## cubic ordered Ta0.5Nb0.5V2 (F-43m)
r2SCAN meta-GGA results
V/N: 15.0 Å³ per atom

## AgAlS2 (P3m1)
DSH results
calculated energy band gap: 3.09 eV
expt.: AgAlS2 (I-42d): band gap 3.13 eV (single crystal, room-temperature gap)

## orthorhombic Pd2V5Nb5 (Pmma), 2 + 2 superlattice
r2SCAN meta-GGA results
V/N: 15.6 Å³ per atom

## rhombohedral Mo3NbTa2 (R-3m)
WC results
remark: doubtful: it includes the strain energy of another functional's geometry
ΔEf: 0.06 eV per atom

## tetragonal AuNiHfSi2 (I-4m2)
r2SCAN meta-GGA results
V/N: 15.1 Å³ per atom

## Mo2CoPt (I4/mmm)
DFT (PBEsol) results
ΔEf: -0.16 eV per atom

## orthorhombic Al4Au3SrBaAs (Pmm2), 1 + 1 superlattice
HSE06 hybrid DFT results
ΔEf: -0.62 eV per atom

## cubic indium monosulfide (InS) (Fm-3m)
DFT (PBEsol) results
V/N: 21.8 Å³ per atom
expt.: InS (Pnnm): volume 23.29 Å³/atom (diffraction)

## rhombohedral Sn2Pb3Sr3O2 (R-3m), 2 + 2 superlattice
r2SCAN+rVV10 results
density of states within about 0.4 eV of the Fermi energy: 0.273 states/eV per atom

## CrB-type PtZr
HSE06 hybrid DFT results
calculated energy band gap: 0.00 eV
expt.: band gap 0 eV (a metal, no gap)

## orthorhombic ordered Ga0.5Al0.25In0.25P0.25As0.75 (Pmm2), 2 + 2 superlattice
HSE06 hybrid DFT results
ρ_calc: 4.753 g cm⁻³
average distance from each atom to its closest neighbor: 2.440 Å
lattice parameter a: 4.039 Å
lattice parameter b: 16.20 Å
length of lattice vector c: 5.733 Å
average distance between Al and its 4 nearest neighbours: 2.442 Å

## zinc-blende gallium bismuthide (F-43m)
r2SCAN meta-GGA results
ρ_calc: 7.220 g cm⁻³
average distance from each atom to its closest neighbor: 2.751 Å
lattice parameter a: 6.353 Å
average distance between Bi and its 4 nearest neighbours: 2.751 Å

## monoclinic Ge2BiAsSe2 (Cm), 1 + 1 superlattice
DFT-LDA results
remark: doubtful: it includes the strain energy of another functional's geometry
ΔEf: -0.03 eV per atom

## triclinic ordered SrAgBiSe1.5S1.5 (P-1), 2 + 2 superlattice
DFT-LDA results
remark: doubtful
mh* (harmonic average over directions): 1.215 mₑ

## CuAl2-type NiTa2
LAK results
density of states within about 0.4 eV of the Fermi energy: 0.810 states/eV per atom

## In3GaTeSeS2 (Pm), 1 + 1 superlattice
DFT (PBEsol) results
V/N: 25.0 Å³ per atom

## orthorhombic PtNiMo2 (Pmm2), 1 + 1 superlattice
TM results
calculated energy band gap: 0.00 eV

## trigonal CdMnSe2 (P-3m1), 1 + 1 superlattice
HSEsol results
largest local magnetic moment (spin contribution): 4.477 μB

## orthorhombic ordered Fe3Al0.5Ga0.5 (Pmmn), 2 + 2 superlattice
r2SCAN meta-GGA results
remark: doubtful: it includes the strain energy of another functional's geometry
ΔEf: -0.09 eV per atom

## YAuCd (P4/mmm)
DFT-LDA results
density of states within about 0.4 eV of the Fermi energy: 0.473 states/eV per atom

## Ge2SeTe, sheet
DFT-LDA results
remark: doubtful
electron affinity (EA): 3.75 eV

## orthorhombic Co2WRu (Pmm2), 1 + 1 superlattice
PET-OMat-S (machine-learned potential) results
ΘD (elastic): 432.0 K

## tetragonal HfCrCN (I-4m2), 1 + 1 superlattice
DFT (PBEsol) results
density of states within about 0.4 eV of the Fermi energy: 0.458 states/eV per atom
electron spin polarization in an energy window around EF: 37.21 %
largest local magnetic moment (spin contribution): 2.409 μB
magnetocrystalline anisotropy per atom (positive favours an easy axis over an easy plane): -0.028 meV/atom
MAE density (easy axis if positive): -0.442 MJ/m³
orbital contribution to the magnetic moment of the most magnetic element: -0.013 μB

## tetragonal AlWNbTa (P4/mmm), 2 + 2 superlattice
PET-MAD-S 1.6 (machine-learned potential) results
K0: 168 GPa

## trigonal ordered Cr3Sn0.5Ge0.5 (P-3m1), 2 + 2 superlattice
optB86b-vdW results
ΔEf: 0.18 eV per atom

## Cu4SnGeS6 (P1), 2 + 2 superlattice
PET-OMat-S+D3(BJ) (machine-learned potential) results
ΔEf: -0.39 eV per atom

## SnNi2Te2, two-dimensional crystal, two layers, turned 180°, Te over Te
PBEsol+DMFT results
calculated energy band gap: 0.00 eV

## tetragonal AlGa3Ba (I4mm)
SCAN results
density of states within about 0.4 eV of the Fermi energy: 0.281 states/eV per atom

## trigonal LuY (P-3m1), 4 + 4 superlattice
HSE06 hybrid DFT results
calculated energy band gap: 0.00 eV

## tetragonal AlScFe6N (P4/mmm), 2 + 2 superlattice
PBEsol+DMFT results
calculated energy band gap: 0.00 eV

## rhombohedral molybdenum dioxide (MoO2) (R3m)
r2SCAN+rVV10 results
threshold energy for strong absorption (10 per micrometer): 2.028 eV
R(589 nm): 34.53 %
real part of the complex refractive index at 589 nm: 3.767
extinction coefficient at 589 nm: 0.539
real part of the complex refractive index at 193 nm: 2.915
extinction coefficient at 193 nm: 0.782

## orthorhombic AuAg (Pmma), 1 + 1 superlattice
DFT (PBEsol) results
ΘD (elastic): 203.1 K